CaF2-type nickel disilicide, at a pressure of 20 GPa; r²SCAN; volume: 12 Å³/atom; vs experiment: NiSi2 (Fm-3m) at ambient pressure: volume = 13.17 Å³/atom (diffraction)
B2 CaCd; PET-OMAD-S (machine-learned potential); shear modulus (Hill average): 19.81 GPa; Young's modulus (Hill average): 50.26 GPa; elastic constant C11: 50.42 GPa; elastic constant C12: 29.07 GPa; elastic constant C44: 29.94 GPa; Poisson's ratio (Hill average): 0.269
kotulskite (palladium monotelluride) [P63/mmc]; RPBE (remark: doubtful); mean Fermi velocity: 4.850 10⁵ m/s
zinc-blende CdS [F-43m]; GGA-PBEsol; volume: 25 Å³/atom; vs experiment: volume = 24.81 Å³/atom (diffraction)